With PET-MAD-S 1.6+D3(BJ) (machine-learned potential), we obtain for Al3AsSb2 [P3m1] a frequency of the lowest Γ-point optical mode (negative values denote imaginary frequencies) of 47.33 1/cm. With PBE, we obtain for Co2GaAl [P4/mmm] (+1.6% biaxial strain in the (100) plane, other dimensions held) a frequency of the lowest Γ-point optical mode (negative values denote imaginary frequencies) of 171.3 1/cm. Calculations on In2S3 (indium sulfide) [R-3c] ((0001) biaxial strain, ε = +0.8%) with BLYP yield a frequency of the lowest Γ-point optical mode (negative values denote imaginary frequencies) of 49.16 1/cm. Calculations on the tungsten molybdenum silicide W2MoSi6 [C222] ((100) biaxial strain, ε = -1.2%) with PBEsol yield a frequency of the lowest Γ-point optical mode (negative values denote imaginary frequencies) of 158.9 1/cm. Calculations on WS2 (tungsten disulfide) [P6_3/mmc] (+0.75% uniaxial strain parallel to [1-100]) with PBE+D3(BJ) yield a frequency of the lowest Γ-point optical mode (negative values denote imaginary frequencies) of 29.67 1/cm, an average electronic part of the relative permittivity of 11.64 and a direction-averaged n(0) of 3.412. In the lab, unstrained WS2 (3R, R3m) shows an electronic permittivity of 19 (in the basal plane, 298 K, derived from reflectance at 0.83 um). In the lab, unstrained WS2 (P63/mmc) shows a refractive index of 3.75 (at 1550 nm, in the basal plane, spectroscopic ellipsometry). With MACE-MPA-0 (machine-learned potential), we obtain for the Ca-Ag compound CaAg5 [P6/mmm] a frequency of the lowest Γ-point optical mode (negative values denote imaginary frequencies) of 25.62 1/cm. Calculations on berndtite (tin disulfide) [P-3m1] with PBE+D3(BJ) yield a frequency of the lowest Γ-point optical mode (negative values denote imaginary frequencies) of 201.3 1/cm. With PET-OMAD-S+D3(BJ) (machine-learned potential), we obtain for ordered GaSe0.5S0.5 [P-6m2] a frequency of the lowest Γ-point optical mode (negative values denote imaginary frequencies) of 24.85 1/cm. With PBE, we obtain for Al3As2Sb [I-4m2] (+1% biaxial strain in the (001) plane) a frequency of the lowest Γ-point optical mode (negative values denote imaginary frequencies) of 72.43 1/cm. With LDA, we obtain for Ba2ZrS4 [I4/mmm] (+0.5% biaxial strain in the (001) plane) a frequency of the lowest Γ-point optical mode (negative values denote imaginary frequencies) of -47.97 1/cm. Calculations on hexagonal-diamond Ge [P63/mmc] (+3.6% biaxial strain in the (0001) plane) with Tersoff (force field) yield a frequency of the lowest Γ-point optical mode (negative values denote imaginary frequencies) of 102.5 1/cm. With PBEsol, we obtain for Mg3CdS4 [P-43m] (-3% biaxial strain in the (111) plane) a frequency of the lowest Γ-point optical mode (negative values denote imaginary frequencies) of 71.55 1/cm, an average electronic part of the relative permittivity of 4.597, a direction-averaged n(0) of 2.144 and an extraordinary minus ordinary refractive index of 0.023. With PET-OMat-S (machine-learned potential), we obtain for the tantalum niobium carbide Ta2NbC3 [P-6] a frequency of the lowest Γ-point optical mode (negative values denote imaginary frequencies) of 111.0 1/cm. Calculations on Y2Sc5GaN8 [P4/mmm] (+2% biaxial strain in the (001) plane) with PBEsol yield a frequency of the lowest Γ-point optical mode (negative values denote imaginary frequencies) of -172.7 1/cm. With GFN1-xTB (tight binding), we obtain for the zirconium tungsten molybdenum sulfide ZrWMo2S8 [Pmm2] (remark: doubtful: it relaxed to a cell whose proportions differ from the given one's by over 8%) a frequency of the lowest Γ-point optical mode (negative values denote imaginary frequencies) of 22.64 1/cm. With r2SCAN, we obtain for delta-titanium hydride [Fm-3m] (-2.4% uniaxial strain parallel to [111]) a frequency of the lowest Γ-point optical mode (negative values denote imaginary frequencies) of 1058 1/cm. With PBE, we obtain for L12 Pd3Au [Pm-3m] a frequency of the lowest Γ-point optical mode (negative values denote imaginary frequencies) of 117.2 1/cm. Calculations on Sr2OI2 [Cmmm] with SevenNet-0+D3(BJ) (machine-learned potential) yield a frequency of the lowest Γ-point optical mode (negative values denote imaginary frequencies) of 28.24 1/cm. Calculations on YHF2 [P4/mmm] with PBE (remark: doubtful) yield a frequency of the lowest Γ-point optical mode (negative values denote imaginary frequencies) of 86.38 1/cm. With GFN1-xTB (tight binding), we obtain for ordered AlP0.5As0.25Sb0.25 [R3m] (at the lattice parameters of Ga4P2AsSb) a frequency of the lowest Γ-point optical mode (negative values denote imaginary frequencies) of 35.31 1/cm. Calculations on ordered Si0.5Ge0.25Sn0.25 [P-4m2] ((001) biaxial strain, ε = -1%) with GFN1-xTB (tight binding) yield a frequency of the lowest Γ-point optical mode (negative values denote imaginary frequencies) of 31.74 1/cm. With SevenNet-0 (machine-learned potential), we obtain for CoRuGeSi [P4mm] a frequency of the lowest Γ-point optical mode (negative values denote imaginary frequencies) of 54.87 1/cm. Calculations on L12 Rh3Hf ((001) biaxial strain, ε = -3.6%) with SevenNet-l3i5 (machine-learned potential) yield a frequency of the lowest Γ-point optical mode (negative values denote imaginary frequencies) of 83.70 1/cm. Calculations on GeSi3C [R3m] with MACE-MPA-0 (machine-learned potential) yield a frequency of the lowest Γ-point optical mode (negative values denote imaginary frequencies) of 57.73 1/cm.